HSE06 gives Ca3Pd9B2Sn (P-3m1, trigonal) an average DOS within approximately ±0.4 eV of the Fermi level of 0.262 states/eV per atom.

r2SCAN+SOC gives a neutral Sr-on-Ba antisite (14-fold site) in Ba2Sr2Cu (P4/mmm) (30-atom cell) an average DOS within approximately ±0.4 eV of the Fermi level of 1.054 states/eV per atom.

r²SCAN predicts that Sc3AlGe2Se2 (I4/mmm) has an average DOS within approximately ±0.4 eV of the Fermi level of 0.263 states/eV per atom, an isotropic shear modulus μ (Hill approximation) of 49.11 GPa, a VRH Young's modulus of 122.5 GPa, an enthalpy of mixing ΔH_mix from the P4/mmm end members Sc2GeSe and Al2GeSe of 47.69 meV per atom, an isotropic Poisson ratio (VRH) of 0.247 and a speed of sound (longitudinal, polycrystalline) of 5.576 km/s.

r²SCAN predicts that the V_O× defect in GdNi2O4 (I41/a, tetragonal) (28 atoms/cell) has an average DOS within approximately ±0.4 eV of the Fermi level of 0.295 states/eV per atom, a spin polarisation of the electronic states near the Fermi level of -43.50 %, a net spin magnetisation per cell of 32 Bohr magnetons and a highest spin magnetic moment among all atomic sites of 6.755 Bohr magnetons.

PBEsol predicts that Si substituting for Cr in CrIr3 (Pm-3m) (1 in 8) has an average DOS within approximately ±0.4 eV of the Fermi level of 0.738 states/eV per atom, a spin polarisation of the electronic states near the Fermi level of 29.99 % and a highest spin magnetic moment among all atomic sites of 1.666 Bohr magnetons.

SG4 predicts that the W_Au defect in δ-AuSn (P63/mmc, hexagonal) (substitution level 1/16) has an average DOS within approximately ±0.4 eV of the Fermi level of 0.443 states/eV per atom.

MS-PBEl predicts that Mg2ScPd3 (P4/mmm) has an average DOS within approximately ±0.4 eV of the Fermi level of 0.428 states/eV per atom.

PBEsol gives Ga substituting for Cu in LaCuO3 (R-3c) (1 in 8) an average DOS within approximately ±0.4 eV of the Fermi level of 0.275 states/eV per atom.

vdW-DF2 predicts that Pd2B (Pnnm, orthorhombic) has an average DOS within approximately ±0.4 eV of the Fermi level of 0.304 states/eV per atom.

PBEsol gives CaPd2Au10 (P-1, triclinic) an average DOS within approximately ±0.4 eV of the Fermi level of 0.353 states/eV per atom.

r²SCAN predicts that TiMnRh2 (P4/mmm, tetragonal) has an average DOS within approximately ±0.4 eV of the Fermi level of 0.295 states/eV per atom, a spin polarisation of the electronic states near the Fermi level of 8.93 % and a highest spin magnetic moment among all atomic sites of 4.139 Bohr magnetons.

MS0 predicts that ordered Zr0.5Ti0.5Si2 (Pmma, orthorhombic) has an average DOS within approximately ±0.4 eV of the Fermi level of 0.269 states/eV per atom.

r2SCAN-L predicts that the Mg_Zn defect in LaAu2Zn2 (I4/mmm, tetragonal) (substitution level 1/10) has an average DOS within approximately ±0.4 eV of the Fermi level of 0.567 states/eV per atom.

PBEsol gives U2SbN2 (I4/mmm, tetragonal) an average DOS within approximately ±0.4 eV of the Fermi level of 1.580 states/eV per atom, a spin polarisation of the electronic states near the Fermi level of 83.15 % and a highest spin magnetic moment among all atomic sites of 1.167 Bohr magnetons.

LAK gives the V_Mo× defect in ZrTiMoPd (F-43m, cubic) (32 atoms/cell) an average DOS within approximately ±0.4 eV of the Fermi level of 0.628 states/eV per atom.

LDA gives the C_N defect (site 2 of 5) in ordered Zr0.375Ti0.625N (F222, orthorhombic) (substitution level 1/16) an average DOS within approximately ±0.4 eV of the Fermi level of 0.412 states/eV per atom.

PBEsol+SOC predicts that NiAl2O4 (nickel(II) aluminate) (I41/amd, tetragonal) has an average DOS within approximately ±0.4 eV of the Fermi level of 0.429 states/eV per atom, a highest spin magnetic moment among all atomic sites of 1.557 Bohr magnetons and a magnitude of the largest atomic orbital magnetic moment of 0.233 Bohr magnetons.

HSEsol predicts that Zn3In2Ge3N8 (Cmm2, orthorhombic) has an average DOS within approximately ±0.4 eV of the Fermi level of 0.032 states/eV per atom.

HSE06 gives MgHfZrPd (P4mm, tetragonal) an average DOS within approximately ±0.4 eV of the Fermi level of 0.453 states/eV per atom.

r²SCAN predicts that the As_Ge defect in Mg2Cu3Ge (R-3m, rhombohedral) (substitution level 1/4) has an average DOS within approximately ±0.4 eV of the Fermi level of 0.251 states/eV per atom.

LDA predicts that V5S8 (pentavanadium octasulfide) (C2/m, monoclinic) has an average DOS within approximately ±0.4 eV of the Fermi level of 0.678 states/eV per atom, a spin polarisation of the electronic states near the Fermi level of 18.60 % and a highest spin magnetic moment among all atomic sites of 1.346 Bohr magnetons. Experimentally, it has an ordered moment of 1.5 μB (for V, neutron diffraction).

WC predicts that the Ga_i× defect in BaZnGa (P-6m2, hexagonal) (24 atoms/cell) has an average DOS within approximately ±0.4 eV of the Fermi level of 0.702 states/eV per atom.

r2SCAN+SOC gives the Pb_Ge defect (site 1 of 3) in Rh5Ge7 (I4mm, tetragonal) (substitution level 1/21) an average DOS within approximately ±0.4 eV of the Fermi level of 0.388 states/eV per atom.

rMS-RPBEl gives MoFe4Pt (F-43m, cubic) (remark: doubtful) an average DOS within approximately ±0.4 eV of the Fermi level of 0.751 states/eV per atom, a spin polarisation of the electronic states near the Fermi level of -13.68 % and a highest spin magnetic moment among all atomic sites of 2.056 Bohr magnetons.